[DFT-PBEsol] tetragonal SnCo2Fe (P4/mmm): uniaxial magnetocrystalline anisotropy constant K_u (positive for easy axis) = -0.913 MJ/m³, orbital moment m_orb of the most strongly magnetic element = 0.076 μB, ν_VRH = 0.333, polycrystalline P-wave velocity = 5.250 km/s, S-wave velocity of the polycrystalline material = 2.627 km/s, θ_D from elastic constants = 374.2 K
[PBEsol+DMFT] Ba2IrNiZn6 (R-3m): largest paramagnetic-state d-shell local moment at long times = 0.032 μB, largest instantaneous d-shell magnetic moment = 0.863 μB, quasiparticle mass renormalisation = 1.024
[DFT-HSE06] orthorhombic Sc2Te3 (scandium(III) telluride) (Fddd), 0.5 GPa: volume per atom = 30 A^3/atom; vs experiment: Sc2Te3 (Fddd) at ambient pressure: volume = 29.41 Å³/atom (298 K, diffraction)
[DFT (LDA)] orthorhombic CuPtCo2 (Pmmm): volume per atom = 12 A^3/atom
[DFT-HSE06] Ru8Si (I4/mmm), -1.2% uniaxial strain along [110]: volume per atom = 13 A^3/atom
[TM] Ti4FeC2N3 (R3m): spectral reflectance at 589 nm = 48.93 %, real refractive index (589 nm) = 3.290, k (589 nm) = 2.714, real refractive index (193 nm) = 1.901, k (193 nm) = 2.101
[PET-MAD-S 1.6 (machine-learned potential)] monoclinic ZnMgPb2Te4 (Pm) (remark: without LO-TO splitting): highest optical phonon frequency at Γ = 270 1/cm
[DD-r²SCANH] tetragonal LiNa2SbSe4 (I-4), in the unit cell of Na2LiPSe4: calculated direct band gap = 2.634 eV, median energy of optical excitations = 6.455 eV
[r²SCAN+D3(BJ)+SOC] tetragonal SnZn2La5 (I4/mcm): volume per atom = 30 A^3/atom; vs experiment: volume = 31.06 Å³/atom (293 K, diffraction)
[PET-OMat-S (machine-learned potential)] Rh4Fe (R-3m): frequency of the lowest Γ-point optical mode (negative values denote imaginary frequencies) = 72.12 1/cm
[DFT (LDA)] cubic PtNiTi6 (Pm-3): calculated band gap = 0.0 eV
[DFT-r2SCAN] trigonal Sn4Rh (P3_121), +2% (11-20) biaxial strain: density of electronic states g(E) within roughly 0.4 eV on either side of the Fermi level = 0.303 states/eV per atom, energy relative to the unstrained structure = 8.096 meV atom⁻¹, average in-plane stress (tensile positive) = 2.701 GPa
[PET-OMAD-S (machine-learned potential)] Rb2YBiS4 (P2/m): volume per atom = 27 A^3/atom
[DFT-HSE06] orthorhombic CoZrGe (Pnma), +2% axial strain in the [010] direction: calculated band gap = 0.0 eV
[DFT-PBEsol] rhombohedral InAlAu2O4 (R-3m): frequency of the lowest Γ-point optical mode (negative values denote imaginary frequencies) = 45.40 1/cm
[DFT-PBEsol] monoclinic HfO2 (P21/c), -1.5% biaxial strain in the (001) plane (remark: without LO-TO splitting): highest optical phonon frequency at Γ = 798 1/cm; vs experiment: unstrained HfO2 (P21/c): highest zone-centre phonon = 773 cm⁻¹ (Raman scattering)
[PET-OMat-S (machine-learned potential)] trigonal Pt2CeMgP2 (P-3m1): volume per atom = 18 A^3/atom
[vdW-DF2] orthorhombic Mn4Y3Ge4 (Immm) (remark: doubtful: it includes the strain energy of another functional's geometry): heat of formation = -0.3 eV atom⁻¹
[DFT-r2SCAN] tetragonal HgPd2Sc3 (P4/mmm): density of electronic states g(E) within roughly 0.2 eV on either side of the Fermi level = 0.630 states/eV per atom
[DFT-r2SCAN] orthorhombic Al2InAg3Se6 (I2_12_12_1): heat of formation = -0.7 eV atom⁻¹
[DFT-r2SCAN] monoclinic Au2SrSe2 (C2/c): harmonic mean of the directional hole effective masses = 0.842 mₑ
[rVV10] monoclinic C10H12N2 (P2_1/c): electron band mass = 1.45 mₑ
[DFT-r2SCAN] tetragonal Zn2HgCdS4 (I-42m): heat of formation = -0.7 eV atom⁻¹
[BLYP+D3(BJ)] orthorhombic Zn3SSeTe (Imm2): S-wave velocity of the polycrystalline material = 2.142 km/s, θ_D from elastic constants = 248.4 K
[r²SCAN+rVV10] trigonal Sn2FeC6P6 (P-31m) (remark: without LO-TO splitting): highest optical phonon frequency at Γ = 1282 1/cm
[DFT-r2SCAN] tetragonal In3CdCo4 (P4/mmm), in the unit cell of Co4ZnIn3: nearest-neighbor distance averaged over all atoms = 2.606 angstrom, mean Cd-site bond distance (CN = 8) = 2.643 angstrom
[MACE-MPA-0 (machine-learned potential)] MoCoGe (Pnma): volume per atom = 13 A^3/atom
[DFT-r2SCAN] hexagonal In3ScC3 (P6_3/mmc), in the unit cell of ScGa3C3: electron band mass = 0.62 mₑ
[DFT-HSE06] tetragonal Ni2ZrSi2 (I4/mmm): calculated band gap = 0.0 eV
[MACE-MPA-0 (machine-learned potential)] tetragonal MnPt4Fe5 (P4/mmm): volume per atom = 14 A^3/atom
[PET-OMat-S (machine-learned potential)] Re2WS4Te2 (P3m1) (remark: doubtful: it includes the strain energy of another functional's geometry): heat of formation = -0.2 eV atom⁻¹
[DFT-r2SCAN] CsKUBr6 (F-43m): largest atomic spin magnetic moment = 2.135 μB